Compound  Space group  Case  observed  Theory  Remark  Result
Ru-Ir-Ni-Al compound Ru₂IrNi₂Al₅  P4mm  uniaxially strained by +1.5% along [100]  -  rVV10  -  density of states within about 0.2 eV of the Fermi level 0.423 states/eV per atom
Cu₂In₄SbPTe₄  C222  -  -  DFT-HSE06  -  calculated band gap 0.72 eV
Al-La-Sn compound AlLaSn  I4/mmm  -  -  DFT-HSE06  doubtful: it includes the strain energy of another functional's geometry  formation energy -0.64 eV/atom
Ba2SiGeO6  Fm-3m  -  -  DFT-PBEsol  doubtful: the gap is so narrow that the bands may be inverted  hole mass (harmonic mean over directions) 0.967 m_e
FeNi4  Immm  +3% biaxial strain in the (100) plane, other dimensions held  -  EAM (force field)  without LO-TO splitting  highest zone-center phonon 288 cm-1
magnesium zinc oxide (MgZn₂O₃)  I4̄m2  +2% isotropic strain within the (001) plane  MgZn2O3 (alloy, P63mc): band gap 3.99 eV (film, optical transmission)  SCAN  -  calculated band gap 1.86 eV
MgRuIn  Pmmm  -  -  PET-OMat-S (machine-learned potential)  -  volume 21.0 Å³/atom
kesterite Ag₂ZnSiS₄  -  -  -  DFT-PBEsol  -  lowest optical phonon at the zone centre (negative if imaginary) 32.30 cm⁻¹; mean electronic relative permittivity 6.936; long-wavelength refractive index (mean over directions) 2.634; birefringence (extraordinary less ordinary index) -0.070
WTa5C6  C222  -  -  r²SCAN+SOC  -  formation energy -0.13 eV/atom
SnHfSSe₃  P3m1  -  -  rVV10  -  formation energy -0.83 eV/atom
cesium chloride (CsCl₃)  R3̄m  -  -  DFT (LDA)  without LO-TO splitting  highest zone-center phonon 277 cm-1
CsKWO₂F₄  Cm  biaxially strained by +3% in the (001) plane, cell otherwise fixed  -  DFT-PBEsol  -  mean electronic relative permittivity 2.437; long-wavelength refractive index (mean over directions) 1.561